rutile GeO2, +2% biaxial strain in the (110) plane, other dimensions held; PET-OMAD-S (machine-learned potential); energy difference ΔE with respect to the unstrained lattice 14.60 meV atom⁻¹; mean in-plane normal stress in the tension-positive convention 11.76 GPa
CuGaCl4 (space group I-4, No. 82); PBEsol; atomic volume 25.0 Å3/atom; vs expt.: CuGaCl4 (P-42c): volume 24.90 Å³/atom (288 K, diffraction)
Cs4AuLiAs2 (space group C2/m, No. 12); PBEsol; atomic volume 34.8 Å3/atom
LiCu2SbS4 (space group I-4, No. 82); PBEsol; bulk modulus 60 GPa
BaZn2 (space group P6/mmm, No. 191); vdW-DF3-opt2 (remark: doubtful: it includes the strain energy of another functional's geometry); ΔH_f -0.23 eV per atom
Ta3Hg (space group Pm-3n, No. 223); PBEsol; theoretical E_gap 0.00 eV
ordered ThSi0.25Ge0.75Se (space group C2/m, No. 12); r2SCAN; mean separation ⟨d⟩ between silicon and its 8 closest neighbors 2.968 Å; mean separation ⟨d⟩ between germanium and its 8 closest neighbors 2.975 Å
Cr4Ru (space group I4/m), -2% biaxial strain in the (001) plane; rVV10; density of states within about 0.2 eV of the Fermi energy 1.159 states/eV per atom
WNbCSn (space group P-6m2, No. 187); r2SCAN; atomic volume 15.3 Å3/atom
B4P3Sb (space group P3m1, No. 156), -0.5% uniaxial strain along [1-100]; BEEF-vdW (remark: doubtful: the smearing may have much effect on the result); lowest optical phonon frequency at Γ (imaginary shown as negative) 106.1 cm^-1
ordered Zr3Ga0.5Al0.5 (space group P-6m2, No. 187); HSE06; theoretical E_gap 0.00 eV
TaVPd10 (space group C2/m, No. 12); HSE06; atomic volume 15.0 Å3/atom
MgPd4Zn2Ga (space group P4/mmm, No. 123); BLYP; ΔH_f -0.60 eV per atom
RuCu4 (space group R-3m, No. 166); PBEsol (remark: without LO-TO splitting); highest-frequency Γ mode without LO–TO splitting 258 cm^-1
Ag2CO3 (space group P21/m), at 2.5 GPa; CAM-B3LYP; theoretical E_gap 5.27 eV; vs expt.: Ag2CO3 (monoclinic, P21/m) at ambient pressure: band gap 2.36 eV (powder, UV-vis diffuse reflectance)
NaAgF2 (space group P21/m, No. 11); PBEsol; ΔH_f -1.78 eV per atom